Calculated properties

HfIrSi in Pnma by r2SCAN → formation energy -1.17 eV/atom
ThCoSn in P-62m by PBEsol → bulk modulus 124 GPa
Th₅Be₃Si₃ in Amm2 by r2SCAN → formation energy -0.51 eV/atom
Cu₂IrO₅ in Pnna by r2SCAN → net magnetic moment 0.00 μB/atom
BaIn₂BiSb(10-11) surface in P-3m1 by r2SCAN+rVV10 → surface energy 0.63 J/m2
Co₃B in Cmcm by r2SCAN → net magnetic moment 1.08 μB/atom; vs experiment: Co3B (Pnma): net moment 0.825 μB/atom (at a low temperature, on a bulk sample)
MnSe in P4/nmm by r2SCAN → formation energy -0.91 eV/atom; vs experiment: MnSe (cubic, Fm-3m): formation enthalpy -155.6 kJ/mol (298 K)
diamond cubic Si in Fd-3m by HSE06 → calculated band gap 1.14 eV; vs experiment: band gap 1.14 eV (diamond)